At the r2SCAN+D3(BJ) level, monoclinic VTa2O6 in C2/m shows a largest atomic spin magnetic moment of 2.359 μB.
According to SOGGA11, a neutral La vacancy in LaYGa2 in P4/mmm (32-atom cell, from the pure elements) (remark: doubtful: it includes the strain energy of another functional's geometry) has an E_form of 1.46 eV.
At the LAK level, a neutral V vacancy in Zr2Ti2VC5 in R-3m (40-atom cell, from the pure elements) (remark: doubtful: it includes the strain energy of another functional's geometry) shows an E_form of 6.84 eV.
According to r2SCAN+rVV10, a Fe-on-Mn substitution (Fe(Mn)) in tetragonal RhMnHf2 in P4/mmm (substitution level 1/8) has an energy of substitution of 0.09 eV.
According to mBEEF, the monoclinic Bi2In2Au3(110) surface in C2/m (thickness t = 4.1 Å) (remark: doubtful: the cells may differ in a second way, such as a distortion that only some of them made, so their differences needn't come from the stated change) has an E_vac − E_F of 4.49 eV.
According to DFT-PBEsol, the tetragonal Ag4HfSc(101) surface in P4/mmm (thickness t = 13.0 Å) has an E_surf of 1.88 J m-2.
According to SG4, a neutral N interstitial (N(i)) in hexagonal ZnMg3Ca2 in P63/mmc (36-atom supercell) has a density of states within about 0.4 eV of the Fermi energy of 0.577 states/eV per atom.
At the SCAN+rVV10 level, the tetragonal AlLiO2(110) surface in I41/amd (thickness t = 9.6 Å) (remark: doubtful: it includes the strain energy of another functional's geometry) shows an E_surf of 2.42 J m-2.
At the DFT (LDA) level, tetragonal Cu2RhSc in I4/mmm shows a density of states within about 0.2 eV of the Fermi energy of 0.285 states/eV per atom, a Fermi velocity averaged over the Fermi surface of 4.723 10⁵ m/s, a G_Hill of 73.60 GPa, a Young's modulus (Voigt–Reuss–Hill average) of 193.6 GPa, an elastic modulus C11 of 236.8 GPa and an elastic modulus C12 of 166.7 GPa.
According to DFT-PBEsol, the (10-10) surface of wurtzite CdTe in P63mc (11.9 Å film) has an E_vac − E_CBM of 4.01 eV. When CdTe (F-43m) is measured, the electron affinity is 4.28 eV.
At the DFT-r2SCAN level, P substituting for Si (site 7 of 9) in Ge7Si9 in Cm (5.56% P) shows a lattice constant a of 12.93 Å, a lattice constant b of 3.931 Å, a c of 13.50 Å, a ⟨d⟩ from the doped site to its 4 NNs of 2.397 Å and an atomic volume change ΔΩ/Ω_0 of -0.392 %.
According to DFT-HSE06, neutral interstitial Sc (Sc(i)) in tetragonal Pd5ScS in P4/mmm (28-atom supercell, referenced to the pure elements) (remark: doubtful: it includes the strain energy of another functional's geometry) has an E_form of -0.73 eV.
At the DFT (LDA) level, the orthorhombic IrAsTe(100) surface in Pmn21 (thickness t = 13.8 Å) shows a calculated energy band gap of 0.00 eV.
According to DFT-HSE06, tetragonal PtCo in I41/amd (remark: doubtful: it includes the strain energy of another functional's geometry) has a heat of formation of -0.26 eV per atom. Experiment gives PtCo (P4/mmm) a formation enthalpy of -26.8 kJ/mol (ordered).
At the DFT-HSE06 level, the (11-20) surface of beta-USi2 in P6/mmm (4.0 Å film) shows an E_vac − E_F of 4.01 eV. Experimentally, USi2 (phase not stated) has a work function of 3 eV (thermionic emission).
According to DFT-PBEsol, a neutral Si vacancy (site 2 of 4) in ZrMoSi4C6 in Pmm2 (48-atom cell) has a density of states within about 0.4 eV of the Fermi energy of 0.246 states/eV per atom.
At the rev-vdW-DF2 level, a Hf-on-Bi substitution (Hf(Bi)) in tetragonal BiLa2O2 in I4/mmm (substitution level 1/5) (remark: doubtful: it includes the strain energy of another functional's geometry) shows an energy of substitution of 3.78 eV.
According to DFT-PBEsol, SiO2 in Fd-3m has a V/N of 17.1 A^3/atom. In experiments on SiO2 (Fd-3m), the volume is 15.04 Å³/atom (diffraction).
At the DFT (LDA) level, tetragonal AgAu2Mg2 in P4/mbm shows a density of states within about 0.4 eV of the Fermi energy of 0.300 states/eV per atom.
At the PET-MAD-S 1.6+D3(BJ) (machine-learned potential) level, monoclinic In2Al6As6BiSb in Cm shows a V/N of 25.8 A^3/atom.
At the DFT-HSE06 level, the (0001) surface of Au2Sn3 in P63/mmc (13.1 Å film) (remark: doubtful: it includes the strain energy of another functional's geometry) shows an E_surf of 0.57 J m-2.
According to DFT-PBEsol, tetragonal ZnPd5P in P4/mmm has a density of states within about 0.4 eV of the Fermi energy of 0.478 states/eV per atom.
According to rMS-RPBEl, the (100) surface of YTi2Al4 in I4/mmm (6.8 Å film) has a density of states within about 0.2 eV of the Fermi energy of 1.062 states/eV per atom.
According to rSCAN, a neutral missing P atom (v(P)) (site 1 of 4) in orthorhombic Al8P5Sb3 in Amm2 (32-atom supercell, referenced to the pure elements) (remark: doubtful: it includes the strain energy of another functional's geometry) has an E_form of 4.45 eV.